{"compound": "AgY₂Mg", "space_group": "No. 225", "method": "GGA-PBEsol", "remark": "without LO-TO splitting", "highest optical phonon frequency at Γ [cm^-1]": 232}
{"compound": "MoNiO₃", "space_group": "No. 148", "method": "PBEsol+SOC", "net spin moment [μB per atom]": 0.21}
{"compound": "RbBC", "space_group": "No. 194", "method": "GGA-PBEsol", "elastic stiffness constant C33 [GPa]": 245.9, "elastic stiffness constant C44 [GPa]": 48.69, "νH": 0.185, "longitudinal acoustic velocity (polycrystalline average) [km s⁻¹]": 7.239, "isotropic aggregate VS [km s⁻¹]": 4.499, "elastic Debye temperature θD [K]": 636.6}
{"compound": "Sn₂Sc", "space_group": "No. 63", "method": "HSE", "formation energy [eV/atom]": -0.50}
{"compound": "Zr₃Cd₂O₈", "space_group": "No. 12", "method": "r²SCAN", "average volume per atom [A^3/atom]": 14.2}
{"compound": "Ir₂NiCr₃Zr₆", "space_group": "No. 65", "method": "r²SCAN+rVV10", "density of states within about 0.4 eV of the Fermi energy [states/eV per atom]": 0.699, "spin polarization ratio near the Fermi energy [%]": -38.12, "highest spin moment of any atom [Bohr magnetons]": 2.116}
{"compound": "Zn₃Mg₂S₂Te₃", "space_group": "No. 160", "method": "r²SCAN", "average volume per atom [A^3/atom]": 26.4}
{"compound": "MgLa₂Ca", "space_group": "No. 123", "method": "r²SCAN", "average volume per atom [A^3/atom]": 35.8}
{"compound": "TaGaBa₂O₆", "space_group": "No. 123", "method": "r²SCAN", "remark": "doubtful", "hole eff. mass (directional harmonic avg.) [m_e]": 1.465}
{"compound": "TiWTa₂", "space_group": "No. 225", "system": "with the lattice vectors of Ta₂WCu", "method": "PET-OMat-S (machine-learned potential)", "wavenumber of the lowest-lying optical phonon at the Brillouin zone centre (negative if imaginary) [cm^-1]": 132.9}
{"compound": "Y2C3N6", "space_group": "C2/m", "method": "optB88-vdW", "calculated min. direct gap [eV]": 2.567}
{"compound": "TaHf₂N₂", "space_group": "No. 166", "method": "PET-MAD-S 1.6 (machine-learned potential)", "average volume per atom [A^3/atom]": 13.4}
{"compound": "SnPtPd₂", "space_group": "No. 123", "system": "biaxial ε∥ = -3%, (001) plane", "method": "HSE", "calculated band gap [eV]": 0.00}
{"compound": "SiGe", "space_group": "No. 69", "system": "biaxial ε∥ = -0.5%, (001) plane", "method": "GGA-PBEsol", "average volume per atom [A^3/atom]": 22.4}
{"compound": "Ga₂PdPtTi₂", "space_group": "No. 187", "system": "at 12 gigapascals", "method": "HSEsol", "wavenumber of the lowest-lying optical phonon at the Brillouin zone centre (negative if imaginary) [cm^-1]": 55.08}
{"compound": "ZnAu", "space_group": "No. 141", "expt.": "ZnAu (Pm-3m): formation enthalpy -46.1 kJ/mol, or -0.239 eV/atom (298 K)", "method": "MS2", "remark": "doubtful: it includes the strain energy of another functional's geometry", "formation energy [eV/atom]": -0.23}
{"compound": "Zn₃Cd₂Se₂Te₃", "space_group": "No. 160", "method": "HSE", "calculated band gap [eV]": 1.12}
{"compound": "TlCsO₂", "space_group": "No. 166", "method": "r²SCAN", "average volume per atom [A^3/atom]": 18.3}
{"compound": "GaAlB2N4", "space_group": "R3m", "method": "r²SCAN-L", "electron effective mass m* [m_e]": 0.43}
{"compound": "Ba2ErTaO6", "space_group": "Fm-3m", "method": "PBEsol+SOC", "net spin moment [μB per atom]": 0.29}
{"compound": "HfTaSi2", "space_group": "P4/mmm", "system": "on the lattice of HfTaAl2", "method": "SCAN", "density of states within about 0.2 eV of the Fermi energy [states/eV per atom]": 0.574}
{"compound": "InGa3P2Sb2", "space_group": "R3m", "system": "+3% shear strain between [11-20] and [1-100]", "method": "r²SCAN", "energy difference ΔE with respect to the unstrained lattice [meV atom⁻¹]": 2.449, "shear stress [GPa]": 1.036}
{"compound": "Zn₃Ba₃AsP₂H₃", "space_group": "No. 146", "method": "MACE-MPA-0 (machine-learned potential)", "wavenumber of the lowest-lying optical phonon at the Brillouin zone centre (negative if imaginary) [cm^-1]": 62.90}
{"compound": "MoSnS₄", "space_group": "No. 8", "system": "biaxial ε∥ = +3%, (100) plane", "method": "HSE", "density of states within about 0.2 eV of the Fermi energy [states/eV per atom]": 0.246}
{"compound": "CdTe", "space_group": "R3m", "expt.": "CdTe (F-43m): volume 34.01 Å³/atom (diffraction)", "method": "MACE-MPA-0 (machine-learned potential)", "average volume per atom [A^3/atom]": 36.8}
{"compound": "Ga₄P₂AsSb", "space_group": "No. 156", "system": "ε = +2% along [11̄00], all other strain components zero", "method": "GGA-PBEsol", "remark": "without LO-TO splitting", "highest optical phonon frequency at Γ [cm^-1]": 353}
{"compound": "V2Rh3Ir3", "space_group": "P-6m2", "method": "PET-MAD-S 1.6 (machine-learned potential)", "wavenumber of the lowest-lying optical phonon at the Brillouin zone centre (negative if imaginary) [cm^-1]": 89.07}
{"compound": "Ir₂YMgGe₂", "space_group": "No. 164", "method": "GGA-PBEsol", "remark": "without LO-TO splitting", "highest optical phonon frequency at Γ [cm^-1]": 345}
{"compound": "MoIr2Al", "space_group": "P4/mmm", "method": "r²SCAN", "ρ [g/cm³]": 14.90, "average nearest-neighbour interatomic distance [Å]": 2.624, "cell parameter a [Å]": 2.844, "c-axis lattice parameter [Å]": 6.989, "Ir-site bond length averaged over the 14 nearest neighbours [Å]": 2.835}
{"compound": "GaIn₃As₄", "space_group": "No. 115", "system": "biaxial ε∥ = +1.5%, (110) plane", "method": "PET-OMAD-S (machine-learned potential)", "energy difference ΔE with respect to the unstrained lattice [meV atom⁻¹]": 2.524, "avg. in-plane stress (+ = tension) [GPa]": 1.016}
{"compound": "CdHgZn2Se4", "space_group": "R3m", "method": "r²SCAN", "wavenumber of the lowest-lying optical phonon at the Brillouin zone centre (negative if imaginary) [cm^-1]": 21.77}
{"compound": "In4Al2NAs5", "space_group": "Pm", "method": "r²SCAN", "As-site bond length averaged over the 4 nearest neighbours [Å]": 2.556}